Cu2NiCrF7 (copper nickel chromium fluoride) (Imma) / PBE+U / highest spin magnetic moment among all atomic sites: 2.970 μ_B
CoPd5Cl2 (cobalt palladium chloride), 2D slab / HSE06 / highest spin magnetic moment among all atomic sites: 2.585 μ_B
cobalt metavanadate (C2/m) / PBEsol / highest spin magnetic moment among all atomic sites: 2.320 μ_B [expt.: ordered moment 4.77 μB (for Co, including a large orbital part, at 4 K, by neutron diffraction, on a powder)]
SrCr2BiO6 (strontium chromium bismuth oxide) (R3) / PBE+U / highest spin magnetic moment among all atomic sites: 2.810 μ_B